{"formula": "VHfO4", "sg": "P2_1/c", "xc": "LAK", "magnetic moment per atom [μB per atom]": 0.17}
{"formula": "MoFe", "sg": "R-3m", "xc": "GGA-PBE", "remark": "not the ground state", "magnetic moment per atom [μB per atom]": 0.68}
{"formula": "Sr2RuSnO6", "sg": "I4/m", "case": "-1.6% uniaxial strain along [001]", "xc": "GGA-PBE", "magnetic moment per atom [μB per atom]": 0.20}
{"formula": "FeMnTi2", "sg": "P4/mmm", "xc": "LDA (VWN)", "magnetic moment per atom [μB per atom]": 0.07}
{"formula": "B2 CoFe", "sg": "Pm-3m", "xc": "GGA-PBEsol", "magnetic moment per atom [μB per atom]": 2.24, "observed": "saturation moment per atom = 2.35 μB (CsCl type (B2), atomically ordered)"}
{"formula": "Co4WNb", "sg": "F-43m", "case": "uniaxial [001] strain of -1.5%", "xc": "GGA-PBEsol", "remark": "doubtful", "magnetic moment per atom [μB per atom]": 0.00}
{"formula": "MnCuSe2", "sg": "P3m1", "xc": "GGA-PBEsol", "magnetic moment per atom [μB per atom]": 1.05}
{"formula": "full-Heusler SnNi2Mn", "case": "uniaxial [110] strain of +2%", "xc": "GGA-PBE", "magnetic moment per atom [μB per atom]": 1.02, "observed": "unstrained SnNi2Mn (Fm-3m): saturation moment per atom = 1.02 μB"}
{"formula": "MnBaSe2", "sg": "R-3m", "case": "at p = 6 GPa", "xc": "revPBE", "magnetic moment per atom [μB per atom]": 1.25}
{"formula": "VTiO4", "sg": "Pc", "case": "+1.5% strain along [001], no Poisson relaxation", "xc": "GGA-PBE", "magnetic moment per atom [μB per atom]": 0.17}
{"formula": "PtNi5", "sg": "P-3m1", "xc": "GGA-PBEsol", "magnetic moment per atom [μB per atom]": 0.56}
{"formula": "TiCo6Ge3Si3", "sg": "P3m1", "xc": "RPBE", "magnetic moment per atom [μB per atom]": 0.04}
{"formula": "CaFe2HfO6", "sg": "R32", "xc": "revTPSS", "magnetic moment per atom [μB per atom]": 0.59}
{"formula": "copper cobalt tin selenide", "sg": "Fmm2", "case": "at p = 4.5 GPa", "xc": "GGA-PBEsol", "magnetic moment per atom [μB per atom]": 0.00}
{"formula": "Fe3MgSi2O8", "sg": "C2/m", "xc": "r²SCAN", "magnetic moment per atom [μB per atom]": 0.00}
{"formula": "ReWTe4", "sg": "P-6m2", "case": "at p = 1 GPa", "xc": "DFT-LDA", "magnetic moment per atom [μB per atom]": 0.00}
{"formula": "Ni3Pt", "sg": "R-3m", "case": "FM", "xc": "GGA-PBE", "magnetic moment per atom [μB per atom]": 0.58, "observed": "Ni0.75Pt0.25 (alloy): saturation moment per atom = 0.44 μB"}
{"formula": "Co2Na2B2O7", "sg": "P-31c", "xc": "r²SCAN", "magnetic moment per atom [μB per atom]": 0.61}
{"formula": "VWRu2O8", "sg": "Cmmm", "case": "at the lattice parameters of Hf2WVO8", "xc": "r²SCAN+rVV10", "magnetic moment per atom [μB per atom]": 0.42}
{"formula": "Ir2Ag3LiO6", "sg": "C2/m", "case": "uniaxial [010] strain of -1%", "xc": "GGA-PBE", "magnetic moment per atom [μB per atom]": 0.17}
{"formula": "NiPtCoFe", "sg": "Pmmm", "xc": "GGA-PBEsol", "magnetic moment per atom [μB per atom]": 1.40, "observed": "Fe0.25Co0.25Ni0.25Pt0.25 (alloy, Fm-3m): saturation moment per atom = 1.464 μB (magnetization isotherm at 50 K)"}
{"formula": "Ti2LuScO6", "sg": "P-3m1", "case": "biaxially strained by +0.8% in the (10-10) plane", "xc": "vdW-DF-C09", "magnetic moment per atom [μB per atom]": 0.11}
{"formula": "HfMnO3", "sg": "R3c", "case": "biaxially strained by +1.5% in the (0001) plane", "xc": "GGA-PBE", "magnetic moment per atom [μB per atom]": 0.00}
{"formula": "NbVO4", "sg": "Cmmm", "case": "biaxially strained by +1.5% in the (001) plane", "xc": "GGA-PBE", "magnetic moment per atom [μB per atom]": 0.29}